Computed values

AsMnPV (P3m1, no. 156), at a pressure of 6 GPa by GGA-PBEsol => volume change -3.893 %
Al2GaInO6 (Cm, no. 8), +2% (001) biaxial strain, out-of-plane dimension fixed by GGA-PBE => average distance from each atom to its closest neighbor 1.906 angstrom, minimum first-shell distance around Al 1.807 angstrom, longest Al–neighbour distance in the first coordination sphere 2.131 angstrom
As2GeSr (P3m1, no. 156) by r2SCAN+D3(BJ) => calculated band-gap energy 0.00 eV
Ba2LuNbO6 (Fm-3m, no. 225) by WC => calculated band-gap energy 2.94 eV
AlGa3In2P6 (P3m1, no. 156) by GGA-PBEsol => orientationally averaged effective hole mass (harmonic average) 0.274 m0
FeO6Sn2Ta (Fm-3m, no. 225) by GGA-PBEsol (remark: not the ground state) => heat of formation -1.71 eV per atom
ordered Ta0.75Nb0.25C (R-3m, no. 166), (0001)-plane biaxial strain: +3% by PET-MAD-S 1.6 (machine-learned potential) => cell volume per atom 11.5 Å3/atom
AuCuSn8 (C222), -1% uniaxial strain along [100] by optB88-vdW => cell volume per atom 27.1 Å3/atom
Co4GeSi3 (P21) by PET-OMat-S (machine-learned potential) => G_Hill 80.51 GPa, Hill Young's modulus E_H 209.5 GPa, polycrystalline Poisson's ratio ν (Hill average) 0.301, speed of sound (longitudinal, polycrystalline) 6.493 km/s, transverse sound velocity v_t of the polycrystalline aggregate 3.465 km/s, Θ_D (elastic) 501.2 K
Zr2WHfSi4 (Pm) by r2SCAN meta-GGA => cell volume per atom 16.4 Å3/atom
beta-Li3PO4 (Pmn21) by GGA-PBE => lowest ω_opt(Γ) (< 0 if imaginary) 158.6 cm-1, mean electronic dielectric constant ε_∞ 2.527, long-wavelength refractive index n_∞ averaged over polarisation directions 1.590 [experiment: refractive index = 1.567 (at 589 nm, greatest principal value, optical mineralogy)]
ordered AlP0.25As0.75 (Amm2, no. 38) by GFN1-xTB (tight binding) (remark: without LO-TO splitting) => maximum zone-center phonon frequency (no LO-TO splitting) 392 cm-1